Simulation summary

iridium palladium silicide IrPdSi$_{2}$ (Pmn2$_{1}$) by PBE -> density 9.992 g/cm³, mean distance to the nearest neighbour 2.412 Å, lattice constant a 3.527 Å, lattice constant b 5.480 Å, lattice constant c 6.101 Å, mean distance from the Pd site to its 10 nearest neighbours 2.666 Å
aluminum molybdenum nitride AlMoN$_{2}$ (R$\bar{3}$m) by LDA -> density of states within about 0.2 eV of the Fermi level 0.289 states/eV per atom, mean Fermi velocity 6.135 10⁵ m/s
indium gallium selenide InGaSe$_{2}$ (R3m), (0001) biaxial strain, ε = -2.4% by PBE+D3(BJ) -> strain normal to the (0001) plane 1.536 %
Fe-Pt compound Fe$_{4}$Pt (R$\bar{3}$m) by EAM (force field) -> volume 11.5 Å³ per atom
ilmenite-type LiNbO3 (R-3) by r2SCAN0 -> calculated smallest direct gap 6.590 eV; vs lab value: LiNbO3 (R3c): smallest direct gap 3.8 eV (single crystal, optical absorption)
hafnium titanium vanadium oxide HfTiV$_{2}$O$_{8}$ (Imm2), (001) biaxial strain, ε = -0.8% by PET-OMat-S (machine-learned potential) -> volume 10.9 Å³ per atom
scandium copper indium oxide ScCu$_{2}$InO$_{4}$ (P2/m), -3% [100] uniaxial strain by PBEsol -> electron effective mass 0.63 electron masses
gallium aluminum antimonide Ga$_{5}$AlSb$_{6}$ (Pm) by HSE06@PBE -> calculated smallest direct gap 0.843 eV
BaTi2HfO6 (R3) by PBE (remark: doubtful) -> magnetic moment 0.20 μB per atom
Ge$_{2}$TeSe, isolated sheet, uniaxial strain ε$_{xx}$ = +1%, x ∥ shortest lattice vector by LDA -> hole mass (harmonic mean over directions) 0.284 m_e
TiZrO4 (Pc), on the lattice of HfZrO4 by PBE -> calculated band gap 2.69 eV; vs lab value: unstrained TiZrO4 (alloy, Pbcn): band gap 3.65 eV (diffuse reflectance at room temperature)
barium bismuth niobium oxide Ba$_{2}$BiNbO$_{6}$ (P4/mmm) by PBE -> formation energy -2.49 eV per atom
titanium tantalum selenide TiTaSe$_{4}$ (P$\bar{3}$m1) by r2SCAN+rVV10 -> volume 22.1 Å³ per atom
tungsten molybdenum oxide WMoO$_{5}$ (Amm2), (001) biaxial strain, ε = +2.4% by SevenNet-0 (machine-learned potential) -> volume 14.7 Å³ per atom
cadmium zinc oxide CdZnO$_{2}$ (P$\bar{4}$m2), (100) biaxial strain, ε = +0.5% by PBEsol -> volume 13.9 Å³ per atom
W4Se7Te (P3m1), +3% biaxial strain in the (0001) plane, other dimensions held by GFN1-xTB (tight binding) -> hole mass (harmonic mean over directions) 0.683 m_e, energy relative to the unstrained cell 20.04 meV/atom, mean in-plane stress, positive in tension 5.325 GPa
lead tellurite (P2$_{1}$/m) by r2SCAN -> lattice constant a 4.400 Å, lattice constant b 5.650 Å, lattice constant c 7.133 Å, density 7.191 g/cm³, mean distance to the nearest neighbour 2.001 Å, β of the conventional cell 94.53 °; vs lab value: PbTeO3 (tetragonal): density 7.54 g/cm³ (calculated from X-ray cell)
titanium niobium carbide TiNbC$_{2}$ (P4/mmm) by MACE-MPA-0 (machine-learned potential) (remark: without LO-TO splitting) -> highest zone-center phonon 566 cm⁻¹
indium copper oxide InCuO (Cmme), at p = 15 GPa by WC -> density of states within about 0.2 eV of the Fermi level 0.198 states/eV per atom
In2SbAs (P-4m2), +3% uniaxial strain along [001], other dimensions held by MACE-MPA-0 (machine-learned potential) -> lowest optical phonon at the zone centre (negative if imaginary) 40.76 cm⁻¹
Fe-Pt-Ni compound FePt$_{2}$Ni (Cmmm) by PBEsol -> density of states within about 0.4 eV of the Fermi level 1.180 states/eV per atom, largest spin moment on one atom 2.946 μB
beta-silicon nitride, -1% [0001] uniaxial strain by GFN1-xTB (tight binding) -> volume 11.3 Å³ per atom; vs lab value: unstrained Si3N4 (P63/m): volume 10.39 Å³/atom (200 K, diffraction)
perovskite potassium nickel trifluoride, (001) biaxial strain, ε = +1.5% by PBE (remark: not the ground state) -> lowest optical phonon at the zone centre (negative if imaginary) 118.0 cm⁻¹
InBN$_{2}$ (P3m1) by PBE -> electron effective mass 0.17 electron masses